Calculated properties

We ran DFT (r2SCAN) on MgCd2Zn3Te6 (P3m1) and found that its conduction-band effective mass is 0.12 mₑ.
We ran DFT (r2SCAN) on MgHg5SeTe5 (P3m1, trigonal) (uniaxially strained by -2.25% along [1-100], zero transverse strain) and found that its index of refraction at 193 nm is 1.708 and its extinction coefficient at 193 nm is 2.122.
When lanthanum orthoarsenate (I4_1/amd, tetragonal) is calculated with hybrid DFT (HSE06), the C33 is 280.3 GPa, the C44 is 43.21 GPa, the Voigt-Reuss-Hill Poisson ratio ν_VRH is 0.347, the longitudinal acoustic velocity (polycrystalline average) is 5.668 km/s, the aggregate shear-wave velocity V_S is 2.742 km/s and the θ_D from elastic constants is 372.6 K.
We ran DFT (r2SCAN) on CrFeIr2 (P2/m) (remark: doubtful) and found that its magnetic moment is 0.33 Bohr magnetons per atom.
We ran MS0 on Ti6In2O (P-3m1) (started as C2/m) (remark: doubtful: it includes the strain energy of another functional's geometry) and found that its formation energy per atom is -0.83 eV per atom.
We ran hybrid DFT (HSE06) on a 2D sheet of CdPb5O6 (at the lattice parameters of CdSn5O6) (remark: doubtful) and found that its electron affinity (EA) is 2.27 eV.
When SrCaNi2Al6 (Amm2, orthorhombic) is calculated with DFT (r2SCAN), the volume is 19.1 Å³/atom.
We ran HSE06+D3(BJ) on SnSSe (Ima2) (Ima2 order with 57% unlike pairs) and found that its computed energy gap is 2.65 eV. Measurements on SnSSe (alloy, P-3m1) find a band gap of 1.59 eV (nanostructure, diffuse reflectance).
When Cd3MgS3Te (Amm2, orthorhombic) is calculated with DFT (r2SCAN), the volume is 21.8 Å³/atom.
When ZrNbTi2Si4 (Pmmm) is calculated with DFT (r2SCAN), the density of states within about 0.2 eV of the Fermi energy is 0.522 states/eV per atom.
When Co3Si (P6_3/mmc, hexagonal) is calculated with r²SCAN+rVV10, the volume is 10.1 Å³/atom.
We ran DFT (PBEsol) on MnNi5 (P-62m) and found that its aggregate shear-wave velocity V_S is 3.157 km/s and its θ_D from elastic constants is 477.5 K.
When HfZr2S3Te3 (Cm) is calculated with rev-vdW-DF2, the volume is 26.4 Å³/atom.
We ran MACE-MPA-0 (machine-learned potential) on CsLuCdTe3 (Cmcm, orthorhombic) and found that its formation energy per atom is -1.08 eV per atom.
We ran r²SCAN+SOC on Nb6Pd7 (R-3m, rhombohedral) and found that its density of states within about 0.4 eV of the Fermi energy is 1.034 states/eV per atom.
We ran DFT (PBEsol) on Ga3Al3P4Sb2 (P3m1) (on the lattice of Ga3Al3P4As2) and found that its computed energy gap is 0.00 eV.